| crystal | space group | case | lab value | method | remark | result |
|---|---|---|---|---|---|---|
| BiCuSO | P4/nmm | on the lattice of BiCuSeO | - | DFT (LDA) | - | mean distance to the nearest neighbour 2.356 Å; mean distance from the S site to its 4 nearest neighbours 2.391 Å |
| MgAl2HfO6 | Imm2, #44 | - | - | DFT-PBE | - | formation energy -2.97 eV per atom |
| ScInGa2O6 | P3m1, #156 | under biaxial strain of +1% in the (0001) plane | - | DFT-PBEsol | - | mean electron effective mass 0.23 electron masses |
| rock-salt KCl | - | - | volume 30.94 Å³/atom (diffraction) | DFT (r2SCAN) | - | volume 31.1 Å³ per atom |
| ZnTe | F-43m, #216 | under biaxial strain of +0.75% in the (001) plane | unstrained ZnTe (zinc blende, F-43m): highest zone-centre phonon 177 cm⁻¹ (single crystal, 300 K, off-resonance Raman) | DFT-PBE | without LO-TO splitting | highest zone-center phonon frequency 168 cm⁻¹ |
| CdHgSeTe | P3m1, #156 | - | - | hybrid DFT (HSE06) | - | theoretical smallest direct gap 0.315 eV |
| BaPb2As2O8 | P1 | +2% biaxial strain in the (010) plane | - | DFT-PBEsol | - | theoretical smallest direct gap 3.463 eV |
| Fe2PtNi2 | R-3m, #166 | fixed Fe2CoNi2 cell | - | DFT (LDA) | - | net magnetic moment 1.27 μB per atom |